| Compound | Symmetry | System | lab value | Functional | Calculated largest gap near E_F [eV] | Calculated highest occupied to lowest unoccupied eigenvalue gap [eV] |
|---|---|---|---|---|---|---|
| Mo2Se3Te | P3m1 | - | Mo2Se3Te (alloy, P63/mmc): optical gap 1.42 eV (1 layer, photoluminescence peak) | HSE06@PBE | 1.046 | 1.046 |
| Na5H7Se4O18 | P-1 | - | - | HSEsol | 5.195 | 5.195 |
| Ge2Si5C | I-4 | - | - | r2SCAN | 0.478 | 0.478 |
| CdZnSeTe | R3m | In substituting for Zn, 1 in 7 | - | LDA | 0.351 | 0.000 |